First-principles data

formula; symmetry; observed; theory; remark; result
C9H12INO3; P21; -; r2SCAN+rVV10; -; "calculated smallest direct gap 3.95 eV; calculated band-gap energy (incl. SOC) 3.84 eV"
Cs(NH3)NH2; Pnma; -; GW (G0W0 from r2SCAN); -; "calculated smallest direct gap 5.29 eV; quasi-particle pole strength at the valence band top 0.78; quasiparticle renormalization factor Z at the CBM 0.86; calculated band-gap energy (incl. SOC) 5.28 eV; calculated lowest direct energy gap with spin–orbit effects 5.30 eV"
Na₂TlRhO₄; P2/m, no. 10; -; HSE06; -; "calculated smallest direct gap 2.23 eV; calculated band-gap energy (incl. SOC) 2.09 eV; calculated lowest direct energy gap with spin–orbit effects 2.23 eV"
Ra₂CeO₄; Pbam, no. 55; -; HSE06; -; "calculated smallest direct gap 4.08 eV; calculated band-gap energy (incl. SOC) 3.76 eV; calculated lowest direct energy gap with spin–orbit effects 3.82 eV"
MgScGaCl₆; P3̄1c, no. 163; -; HSE06; -; "calculated smallest direct gap 3.94 eV; calculated band-gap energy (incl. SOC) 3.78 eV"
KCd(CO₃)F; P6̄c2, no. 188; KCd(CO3)F (P-6m2): optical gap = 5.11 eV (powder, diffuse reflectance), optical gap = 5.46 eV (powder, UV-vis diffuse reflectance); HSE06; -; "calculated smallest direct gap 4.92 eV; calculated band-gap energy (incl. SOC) 4.92 eV"
Rb₂PuI₄Br₂; C2/m, no. 12; -; r2SCAN+U; -; "calculated smallest direct gap 0.86 eV; calculated band-gap energy (incl. SOC) 0.92 eV"
SrAlO(BO₃); Pccn, no. 56; -; HSE06; -; "calculated smallest direct gap 6.06 eV; calculated band-gap energy (incl. SOC) 6.04 eV"
NaLi₃CrSbO₆; C2, no. 5; -; HSE06; -; "calculated smallest direct gap 4.81 eV; calculated band-gap energy (incl. SOC) 4.75 eV"
Cs₃PtO₂; Pnnm, no. 58; -; HSE06; -; calculated smallest direct gap 1.64 eV
BaMnF₆; R3̄, no. 148; -; HSE06; -; calculated smallest direct gap 5.61 eV
C₁₆H₁₃FO₃S; P1̄, no. 2; -; r2SCAN+rVV10; -; calculated smallest direct gap 3.57 eV
cubic KAlO₂; -; -; HSE06; -; "calculated smallest direct gap 4.56 eV; calculated band-gap energy (incl. SOC) 4.56 eV"
AgAlBr₃Cl; P1, no. 1; -; HSE06; -; "calculated smallest direct gap 4.70 eV; calculated band-gap energy (incl. SOC) 4.57 eV"
C₉H₁₃NOS₂; P2₁/m, no. 11; -; HSE06; -; "calculated smallest direct gap 3.84 eV; calculated band-gap energy (incl. SOC) 3.77 eV"
Sr₂CaTaO₆; C2/m, no. 12; -; HSE06; -; calculated smallest direct gap 0.10 eV
Na₃Li₂PuO₆; C2/m, no. 12; -; r2SCAN; -; "calculated smallest direct gap 2.30 eV; calculated band-gap energy (incl. SOC) 1.68 eV"
scheelite CaWO₄; -; -; GW (G0W0 from r2SCAN); -; "calculated smallest direct gap 6.57 eV; quasi-particle pole strength at the valence band top 0.77; quasiparticle renormalization factor Z at the CBM 0.81; calculated band-gap energy (incl. SOC) 6.53 eV; calculated lowest direct energy gap with spin–orbit effects 6.53 eV"
Sm₃FeO₆; Cmc2₁, no. 36; -; HSE06; 4f levels left out; calculated smallest direct gap 4.60 eV
Ti₂GeO₆; Ibam, no. 72; -; GW (G0W0 from r2SCAN); -; "calculated smallest direct gap 6.69 eV; quasi-particle pole strength at the valence band top 0.75; quasiparticle renormalization factor Z at the CBM 0.75; calculated band-gap energy (incl. SOC) 6.68 eV; calculated lowest direct energy gap with spin–orbit effects 6.68 eV"
La₃BiO₇; Cmcm, no. 63; -; GW (G0W0 from r2SCAN); -; "calculated smallest direct gap 3.36 eV; quasi-particle pole strength at the valence band top 0.75; quasiparticle renormalization factor Z at the CBM 0.79; calculated band-gap energy (incl. SOC) 3.09 eV; calculated lowest direct energy gap with spin–orbit effects 3.37 eV"
Cs₂BaPuO₆; Fm3̄m, no. 225; -; HSE06; -; "calculated smallest direct gap 2.41 eV; calculated band-gap energy (incl. SOC) 1.90 eV; calculated lowest direct energy gap with spin–orbit effects 1.94 eV"
CeTh₄O₁₀; R3̄m, no. 166; -; HSE06; -; "calculated smallest direct gap 3.60 eV; calculated band-gap energy (incl. SOC) 3.39 eV; calculated lowest direct energy gap with spin–orbit effects 3.45 eV"
MgCdSnO₄; Imma, no. 74; -; HSE06; -; "calculated smallest direct gap 3.26 eV; calculated band-gap energy (incl. SOC) 3.23 eV; calculated lowest direct energy gap with spin–orbit effects 3.26 eV"